## SrSnO3 in Imma, No. 74
HSE06 results
cell volume per atom: 13.2 Å3/atom
experiment: SrSnO3 (Pnma): volume = 13.13 Å³/atom (diffraction)

## Ba2TiGeO6 in P4/mmm
vdW-DF-C09 results
cell volume per atom: 12.4 Å3/atom

## Hf3Ge2 in P4/mbm, No. 127, under biaxial strain of -3.6% in the (001) plane
SG4 results
cell volume per atom: 17.6 Å3/atom

## InCuO in Cmme, No. 67
PBEsol results
cell volume per atom: 17.0 Å3/atom

## Cd5Zn2Se7 in R3m
SevenNet-0 (machine-learned potential) results
cell volume per atom: 28.1 Å3/atom

## Y2Bi4O9 in C2/m, No. 12
PBEsol results
cell volume per atom: 15.2 Å3/atom

## Fe6AlGe in P4/mmm, No. 123
PBEsol results
cell volume per atom: 11.6 Å3/atom

## CoNiW2P4 in P-3m1, No. 164
PBEsol results
cell volume per atom: 13.1 Å3/atom